Sb2SiS5 [Cc]
functional: r²SCAN+rVV10
volume: 27.8 Å³/atom

Cu2MgSiTe4 [Pmn21]
functional: r²SCAN+rVV10
volume: 27.4 Å³/atom

Ta2WO8 [Cm]
functional: r2SCAN
volume: 13.8 Å³/atom

Th2HfZr3Se6S6 [P1]
functional: rev-vdW-DF2
volume: 24.9 Å³/atom

Ga2TeSe2 [Cc]
functional: r²SCAN+rVV10
volume: 27.0 Å³/atom
measured: Ga2TeSe2 (I41md): volume 28.26 Å³/atom (diffraction)

Sc2SnTe5 [P-1]
functional: r²SCAN+rVV10
volume: 30.8 Å³/atom

Ti2RuIr2SiO12 [Cmmm]
functional: r²SCAN+U
volume: 10.1 Å³/atom

Sn2Sb2O5 [Cmc21]
functional: r²SCAN+rVV10
volume: 15.3 Å³/atom

Ga2O(CN2)2 [Cmc21]
functional: r²SCAN+rVV10
volume: 16.2 Å³/atom

Y3O4 [C2/m]
functional: r²SCAN+rVV10
volume: 14.8 Å³/atom

LaCr3Sn [P21/m]
functional: r2SCAN
volume: 20.8 Å³/atom

Ge3O5 [P21/c]
functional: r2SCAN
volume: 11.6 Å³/atom

YHfGe2N5 [P21/m]
functional: r2SCAN
volume: 13.3 Å³/atom

InOsO4 [I41md]
functional: HSE06
volume: 11.8 Å³/atom

SmBiMn2Si2O10 [C2]
functional: r2SCAN
volume: 11.8 Å³/atom

Mo3BN5 [Cm]
functional: r2SCAN
volume: 10.9 Å³/atom

SrMo2O6 [P21/c]
functional: r2SCAN
volume: 14.2 Å³/atom

Na4SrLa3Ta2V6O24 [P1]
functional: r2SCAN
volume: 11.4 Å³/atom

Pt3Se2 [C2/m]
functional: r²SCAN+rVV10
volume: 18.4 Å³/atom

MnCoSi [P-62m]
functional: r2SCAN
volume: 12.0 Å³/atom
measured: MnCoSi (Pnma): volume 12.27 Å³/atom (diffraction)

V2O3 [Pbca]
functional: r²SCAN+U
volume: 10.0 Å³/atom
measured: V2O3 (R-3c): volume 9.88 Å³/atom (diffraction)

Mg2CrAu [C2/m]
functional: r2SCAN
volume: 19.1 Å³/atom

Ba2FeCo3As4 [Cm]
functional: r2SCAN
volume: 20.5 Å³/atom

yttrium platinum antimonide [F-43m]
functional: r²SCAN+rVV10
volume: 23.5 Å³/atom
measured: volume 23.05 Å³/atom (diffraction)